First-principles data

Task: estimate the PET-OMat-S (machine-learned potential) result for beta-Si3N4 (P63/m) (+1% uniaxial strain along [0001]).
Answer: energy difference ΔE with respect to the unstrained lattice 1.537 meV/atom and uniaxial stress (tension positive) 4.584 GPa

Task: estimate the rev-vdW-DF2 result for SnPt$_{2}$Se$_{6}$ (P-3m1) (remark: doubtful: it includes the strain energy of another functional's geometry).
Answer: ΔH$_{f}$ -0.32 eV/atom

Q: What does SevenNet-0 (machine-learned potential) give for ScAlN2 (C2/m)?
A: The ΔH$_{f}$ is -1.52 eV/atom.

Task: estimate the DFT (PBEsol) result for Mg$_{4}$CdZnO$_{6}$ (P2/m) (at 4 gigapascals).
Answer: softest optical mode frequency at q = 0 (negative if unstable) 118.7 cm⁻¹, mean electronic dielectric constant ε$_{∞}$ 3.884 and isotropically averaged refractive index n(λ → ∞) 1.971

Task: estimate the HSE06@PBE result for t-hafnia (at 3 gigapascals).
Answer: calculated E$_{g}$ (direct) 6.639 eV
Experimentally, HfO2 (monoclinic, P21/c) at ambient pressure has a smallest direct gap of 5.61 eV (powder, 300 K, diffuse reflectance).

Task: estimate the SevenNet-l3i5 (machine-learned potential) result for Ba4Co2P3Cl3 (C2/m).
Answer: softest optical mode frequency at q = 0 (negative if unstable) 21.96 cm⁻¹

Task: estimate the DFT (PBE) result for cuprostibite (dicopper antimonide) (+1.5% (001) biaxial strain).
Answer: strain along the (001) plane normal -1.334 %

Q: What does DFT (PBE) give for TiFe$_{2}$Rh$_{2}$Pt$_{3}$ (Ibam)?
A: The highest spin moment of any atom is 2.930 μ_B.

Q: What does HSE06@PBE give for a two-dimensional (2D) nanosheet of ordered Ta$_{0.5}$Nb$_{0.5}$SeSI$_{2}$?
A: The electron affinity is 3.21 eV.

Q: What does HSE06@PBE give for K3Ta2NbO9 (P4/mmm) (+2% biaxial strain in the (110) plane)?
A: The calculated energy band gap is 3.41 eV.

Task: estimate the PET-OMat-S (machine-learned potential) result for FeCoZnSi (F-43m) (at 6 gigapascals).
Answer: cell volume per atom 11.6 A^3/atom

Q: What does vdW-DF give for PbSnTe$_{2}$ (P4/mmm) (under uniaxial strain of +1.5% in the [100] direction, other dimensions fixed)?
A: The softest optical mode frequency at q = 0 (negative if unstable) is -66.97 cm⁻¹.

Q: What does DFT-LDA give for HfNiSi2 (Pmn21) (+1.5% biaxial strain in the (001) plane)?
A: The calculated energy band gap is 0.00 eV.

Task: estimate the PET-OMAD-S (machine-learned potential) result for Si3Sb4 (P63/m) (+1.5% uniaxial strain along [1-100]).
Answer: energy difference ΔE with respect to the unstrained lattice 0.473 meV/atom and uniaxial stress (tension positive) 0.336 GPa

Task: estimate the DFT (PBE) result for BaSrZr2O6 (P4/mmm) (-2.4% biaxial strain in the (110) plane) (remark: doubtful).
Answer: energy difference ΔE with respect to the unstrained lattice 17.44 meV/atom

Q: What does r2SCAN meta-GGA give for YScAl$_{4}$N$_{6}$ (Cm) (+1.5% (001) biaxial strain)?
A: The cell parameter a is 15.91 Å, the unit-cell parameter b is 3.059 Å, the unit-cell parameter c is 5.310 Å, the density ρ is 4.452 g/cm^3, the mean nearest-neighbour (NN) spacing is 2.066 Å and the shortest bond length from Sc to its first coordination sphere is 2.143 Å.

Q: What does SevenNet-0 (machine-learned potential) give for Pt3NiSi4 (Cmc21) (-1% biaxial strain in the (001) plane)?
A: The energy difference ΔE with respect to the unstrained lattice is 1.260 meV/atom and the direction-averaged in-plane stress σ$_{ip}$ (positive for tension) is -1.460 GPa.

Q: What does r2SCAN meta-GGA give for TiTaGe2Si2 (F222) (+1.5% shear strain between [010] and [001])?
A: The mean density of states in a window of roughly ±0.2 eV centred on E$_{F}$ is 0.270 states/eV per atom, the energy difference ΔE with respect to the unstrained lattice is 0.992 meV/atom and the shearing stress is 1.399 GPa.

Q: What does PET-OMat-S (machine-learned potential) give for CsPbCl$_{3}$ (cesium lead trichloride) (Amm2)?
A: The relative energy vs. the Pm-3m polymorph is -11.45 meV/atom.

Task: estimate the PET-OMAD-S (machine-learned potential) result for Al3Ir (P63/mmc).
Answer: cell volume per atom 14.3 A^3/atom

Q: What does LAK give for LaBiFe2O6 (R32) (spins ferromagnetic)?
A: The magnetic moment per atom is 0.97 μB/atom.

Q: What does DFT (PBEsol) give for D022 titanium trialuminide (at 6 gigapascals)?
A: The cell parameter a is 3.755 Å, the unit-cell parameter c is 8.412 Å, the density ρ is 3.606 g/cm^3, the mean nearest-neighbour (NN) spacing is 2.656 Å, the shortest bond length from Ti to its first coordination sphere is 2.656 Å and the longest Ti–X distance (X = first-shell neighbor) is 2.819 Å.
Measurements on TiAl3 (D0_22, I4/mmm) at ambient pressure find a = 3.84, c = 8.58 Å. Measurements on TiAl3 (I4/mmm) at ambient pressure find a density of 3.3 g/cm³.

Q: What does AM05 give for Cs2SrV4O12 (P4/mmm) (-3% uniaxial strain along [001])?
A: The calculated E$_{g}$ (direct) is 2.619 eV.

Q: What does PBE+D3(BJ) give for B$_{4}$N$_{3}$As (P-6m2)?
A: The softest optical mode frequency at q = 0 (negative if unstable) is -537.2 cm⁻¹.

Q: What does DFT-LDA give for ZrCl$_{4}$ (zirconium(IV) chloride) (P2/c)?
A: The average electron effective mass is 2.16 m₀.

Q: What does GLLB-SC give for ordered In$_{0.75}$Ga$_{0.25}$Se$_{0.75}$S$_{0.25}$ (P3m1) (+1% (0001) biaxial strain)?
A: The calculated E$_{g}$ (direct) is 0.840 eV.

Q: What does r2SCAN meta-GGA give for TaMoC$_{2}$ (R-3m) (+1.2% (10-10) biaxial strain) (remark: doubtful: it includes the strain energy of another functional's geometry)?
A: The energy difference ΔE with respect to the unstrained lattice is 0.271 meV/atom.

Q: What does PET-OMat-S (machine-learned potential) give for FePtNi6 (P4/mmm)?
A: The Hill shear modulus is 89.16 GPa, the Young's modulus E in the Hill approximation is 231.8 GPa, the single-crystal elastic constant C11 is 264.7 GPa, the single-crystal elastic constant C12 is 158.2 GPa, the single-crystal elastic constant C13 is 155.5 GPa and the single-crystal elastic constant C33 is 269.7 GPa.

Q: What does DFT (PBEsol) give for ordered SnTe$_{1.5}$Se$_{0.5}$ (R-3m)?
A: The cell volume per atom is 30.0 A^3/atom.

Task: estimate the r2SCAN meta-GGA result for TaNb$_{2}$P$_{3}$ (P2/m).
Answer: mean distance d$_{avg}$ of the 6 nearest atoms from the P site 2.543 Å

Task: estimate the DFT (PBEsol) result for FeO (ferrous oxide) (Fm-3m).
Answer: cell volume per atom 9.6 A^3/atom
Experimentally, it has a volume of 10.12 Å³/atom (298 K, diffraction).

Q: What does DFT (PBEsol) give for MnCoPd3Ni3 (P-4m2) (remark: not the ground state)?
A: The mean density of states in a window of roughly ±0.2 eV centred on E$_{F}$ is 1.409 states/eV per atom, the spin polarisation near the Fermi level is -65.42 % and the highest spin moment of any atom is 3.204 μ_B.